DFT results

Formula	Space group	Theory	Result	experiment
SrAgF4	I4/mcm	r2SCAN	first-step weight loss due to F2 release 4.7 %	-
ScMn2FeIr4	Cmmm	r2SCAN	largest site-resolved magnetic moment 3.76 μB; magnetisation μ_0M 1.31 T; abs((N_↑ − N_↓)/(N_↑ + N_↓)) at E_F 88 %; lowest energy among non-FM spin configurations, referenced to FM 13 meV per magnetic atom	-
β-HgS	F-43m	PBE	magnetization M 0.0 μB/atom	-
yttrium beryllium iodide Y3BeI3	P-31m, no. 162	r2SCAN	volume 34 Å³ per atom	-
Ga(SO4)F	Cm	r²SCAN+rVV10	lowest zone-center optical phonon frequency 99 cm^-1; maximum phonon frequency ω_max at Γ (with NAC) 1223 cm^-1	-
vanadium chromium silicide VCr2Si	Fm-3m, no. 225	r2SCAN	largest site-resolved magnetic moment 2.02 μB; magnetisation μ_0M 0.71 T; abs((N_↑ − N_↓)/(N_↑ + N_↓)) at E_F 99 %	-
CsO3RbTe	P-3m1, no. 164	HSE06	computed band gap 4.7 eV	-
K2NiO6Xe	Fm-3m, no. 225	r²SCAN+U	magnetization M 0.0 μB/atom	-
La6LuY2Ir intermetallic	Cmcm, no. 63	r2SCAN	ρ 6.68 g/cm3; atomisation energy per atom 4.52 eV per atom; density of states at the Fermi level 1.31 per eV per atom	-
LiMnO4 (lithium permanganate)	Cmcm, no. 63	r2SCAN	volume 12 Å³ per atom	volume = 12.27 Å³/atom (diffraction)
AgPSe2Y2	P-3m1, no. 164	r2SCAN	volume 24 Å³ per atom	-
lithium mercury nickel oxide Li4HgNiO4	R-3m, no. 166	r2SCAN	formation enthalpy -1.5 eV per atom	-